Simulation summary

Measurements on Bi2Te3 (R-3m) find a smallest direct gap of 0.18 eV and a band gap of 0.13 eV (298 K). With HSE06, we obtain for rhombohedral dibismuth tritelluride (space group R-3m, rhombohedral) a computed minimum direct band gap of 1.06 eV and a computed electronic band gap E_g with SOC included of 0.00 eV.
With HSE06, we obtain for hübnerite (manganese tungsten oxide) a computed minimum direct band gap of 3.14 eV and a computed electronic band gap E_g with SOC included of 3.04 eV.
With HSE06, we obtain for wolframite indium orthotantalate a computed minimum direct band gap of 5.53 eV, a crystallographic density D_x of 8.25 g/cm³ and a ΔE vs. competing phases of -54 meV/atom.
Calculations on CaTi2SnO6 (space group Amm2, orthorhombic) with HSE06 yield a computed minimum direct band gap of 2.87 eV and a computed electronic band gap E_g with SOC included of 2.87 eV.
Calculations on BaPr2ZnO5 (space group I4/mcm, tetragonal) with HSE06 (remark: 4f levels left out) yield a computed minimum direct band gap of 4.72 eV.
With HSE06, we obtain for CaSbS2Br (space group Pnma, orthorhombic) a computed minimum direct band gap of 2.41 eV.
In experiments on BN (hexagonal (layered), P63/mmc), the smallest direct gap is 6.42 eV (film, 300 K, photocurrent excitation spectroscopy). Calculations on hexagonal boron nitride with HSE06 yield a computed minimum direct band gap of 6.06 eV.
Calculations on Ba5Ta4O15 (space group P-3m1) with HSE06 yield a computed minimum direct band gap of 4.58 eV.
Calculations on Cu2ZnSnTeSe3 (space group P1) with HSE06 yield a computed minimum direct band gap of 0.75 eV and a computed electronic band gap E_g with SOC included of 0.63 eV.
Calculations on Ba2(C3O3N3)(OCN) (space group P-1) with HSE06 yield a computed minimum direct band gap of 6.10 eV, a crystallographic density D_x of 3.53 g/cm³ and a ΔE vs. competing phases of 32 meV/atom.
With HSE06, we obtain for CaBeO2 (space group P3_121, trigonal) a computed minimum direct band gap of 7.08 eV, a crystallographic density D_x of 3.22 g/cm³ and a ΔE vs. competing phases of 28 meV/atom.
As measured, YPtSb (F-43m) has a band gap of 0.16 eV (high-temperature resistivity). With HSE06, we obtain for half-Heusler yttrium platinum antimonide a computed minimum direct band gap of 0.88 eV and a computed electronic band gap E_g with SOC included of 0.65 eV.
With HSE06, we obtain for KBiO2 (space group C2/c, monoclinic) a computed minimum direct band gap of 2.72 eV.
With HSE06, we obtain for Li3LuCl6 (space group C2) a computed minimum direct band gap of 6.91 eV.
With HSE06, we obtain for GeSCl2 (space group Pnna, orthorhombic) a computed minimum direct band gap of 4.29 eV and a computed electronic band gap E_g with SOC included of 4.20 eV.
With HSE06, we obtain for Ag3ZnF6 (space group P2_1/c, monoclinic) a computed minimum direct band gap of 1.63 eV.